Within r2SCAN+rVV10+SOC, AuCuSi(1 1 0) surface in F-43m, #216 (10.1 Å thick layer) is found to have a surface formation energy of 1.24 J/m^2.
Within PET-MAD-S 1.6 (machine-learned potential), the (010) surface of BaMgAuGa2 in Imm2 (11.4 Å film) is found to have a surface formation energy of 0.86 J/m^2.
A (10-10) film of Mn2Ge (about 14 Å thick) was studied in hybrid DFT (HSE06), where its calculated bandgap energy equals 0.00 eV.
A neutral Te vacancy (site 5 of 5) in CdHg5SeTe5 in P1 (24-atom cell, from the pure elements) was studied in DFT-PBEsol, where its energy of formation equals 1.34 eV.
A slab model of the (001) surface of Co2Pt (film thickness ~11 Å) was studied in PBEsol+SOC, where its electronic density of states near the Fermi level (within about 0.2 eV) equals 1.310 states/eV per atom, its highest spin magnetic moment among all atomic sites equals 1.914 μ_B and its maximum absolute local orbital moment equals 0.141 μ_B.
Within DFT (r2SCAN), NbNi2(0 0 1) surface in I4/mmm, #139 (15.6 Å thick layer) is found to have a work function Φ of 5.11 eV.
ordered Al0.5Ga0.5Se in Cm, #8 was studied in HSE06+D3(BJ) (remark: doubtful), where its average electron effective mass equals 0.39 m₀.
Within DFT (r2SCAN), a neutral Ba vacancy defect (Vac_Ba) (15-fold site) in Ba2YB2O6Cl in P21/m, #11 (calculated in a cell of 48 atoms) (remark: doubtful) is found to have a net magnetic moment of the simulation cell (spin only) of 0.000 μ_B.
Within DFT-PBEsol, a neutral Fe-on-Mn antisite (Fe_Mn) in Ti3MnFe2 in P4/mmm, #123 (calculated in a cell of 24 atoms) is found to have a mean outward relaxation of the nearest neighbours around the defect of -0.001 Å and a maximum host-atom displacement Δr_max of 0.006 Å.
Within rev-vdW-DF2, neutral H at an interstitial site (H_i) in Ir2Ga in P2/m, #10 (calculated in a cell of 24 atoms) is found to have an electronic density of states near the Fermi level (within about 0.4 eV) of 0.522 states/eV per atom.
CaAl2O4 in P21/m was studied in DFT (r2SCAN), where its ΔEf equals -3.38 eV atom⁻¹. Experiment gives CaAl2O4 (amorphous) a formation enthalpy of -550 kcal/mol.
Within hybrid DFT (HSE06), ScMn2Al5(1 0 0) surface in I4/mmm, #139 (9.8 Å thick layer) is found to have a work function Φ of 4.28 eV.
YSc5N6 in P2/m, #10 was studied in DFT-PBEsol, where its mean atomic volume equals 11.7 A^3/atom.
Within r2SCAN+rVV10, Al2Se3 in Cmc21 is found to have a directional harmonic mean hole mass ⟨1/mh*⟩⁻¹ of 0.729 m₀.
Within r2SCAN+SOC, Sc on the Ta site (Sc_Ta) (site 2 of 3) in Ta3Nb2VC6 in P3m1, #156 (1/12 substitution) (remark: doubtful: the cells may differ in a second way, such as a distortion that only some of them made, so their differences needn't come from the stated change) is found to have an electronic density of states near the Fermi level (within about 0.4 eV) of 0.348 states/eV per atom.
Within SevenNet-0 (machine-learned potential), NbCr2 in P63/mmc, #194 is found to have a mean atomic volume of 14.1 A^3/atom. Experimentally, NbCr2 (Fd-3m) has a volume of 14.13 Å³/atom (diffraction).
The (110) surface of Pt5Cu in P4/mmm (5.8 Å film) was studied in DFT (LDA) (remark: doubtful), where its electronic density of states near the Fermi level (within about 0.2 eV) equals 1.636 states/eV per atom.
Within optB86b-vdW, BaMg2AgZn in I4mm, #107 is found to have an electronic density of states near the Fermi level (within about 0.2 eV) of 0.700 states/eV per atom.
Ti7VSi8 in Pmmm, #47 was studied in optPBE-vdW, where its electronic density of states near the Fermi level (within about 0.4 eV) equals 0.640 states/eV per atom.
A neutral monovacancy (Vac_Si) (site 3 of 7) in Si (silicon) in P2221, #17 (pure-element reservoirs, 72-atom supercell) was studied in DFT-PBEsol, where its energy of formation equals 3.42 eV.
Within DFT-PBEsol, TaFeB4 in P6/mmm is found to have a mean atomic volume of 8.0 A^3/atom.
Within DFT-PBEsol, a (1 0 0) slab of GaTaO4 (gallium tantalate) in C2/m, #12 (18.0 Å thick layer) is found to have a calculated bandgap energy of 1.64 eV. When bulk GaTaO4 (P2/c) is measured, the band gap is 4.61 eV (powder, diffuse reflectance).
Within DFT (LDA), Mn2Co2SiGe(11-20) surface in P-6m2, #187 (4.0 Å thick layer) (remark: doubtful: it includes the strain energy of another functional's geometry) is found to have a surface formation energy of 2.45 J/m^2.
Ag2B2TeSe3 in P1, #1 was studied in DFT (r2SCAN), where its ΔEf equals -0.05 eV atom⁻¹.
Within DFT (r2SCAN), CaYPt2(0 1 0) surface in Amm2, #38 (9.6 Å thick layer) is found to have a surface formation energy of 1.30 J/m^2.
Within mTASK, Gd on the Ca site (Gd_Ca) in brownmillerite-type dicalcium aluminate (1/8 substitution) is found to have a net magnetic moment of the simulation cell (spin only) of 8 μ_B and a highest spin magnetic moment among all atomic sites of 6.872 μ_B.
beta-zirconium monosilicide in Cmcm, #63 was studied in vdW-DF2, where its electronic density of states near the Fermi level (within about 0.4 eV) equals 0.380 states/eV per atom.
Within r2SCAN+D3(BJ), Mn on the In site (Mn_In) (site 2 of 2) in In2Te5 (diindium pentatelluride) in P1, #1 (1/8 substitution) is found to have a net magnetic moment of the simulation cell (spin only) of 4 μ_B and a highest spin magnetic moment among all atomic sites of 4.202 μ_B.
Zr4Ti3SnO16 in Pmm2, #25 was studied in DFT-PBEsol, where its ΔEf equals -3.06 eV atom⁻¹.
Within HSE12s, the (100) surface of PdAu2Sn6 in C2/m (10.1 Å film) (remark: doubtful) is found to have an electronic density of states near the Fermi level (within about 0.2 eV) of 0.466 states/eV per atom.
A (0 0 1) slab of KNO2 (potassium nitrite) in P21/c, #14 (13.4 Å thick layer) was studied in DFT (LDA), where its EA equals 2.73 eV.
Within DFT-PBEsol, a neutral Au vacancy defect (Vac_Au) (site 2 of 3) in Ni3Au3InSn5 in P3m1, #156 (pure-element reservoirs, 36-atom supercell) is found to have an energy of formation of 1.31 eV.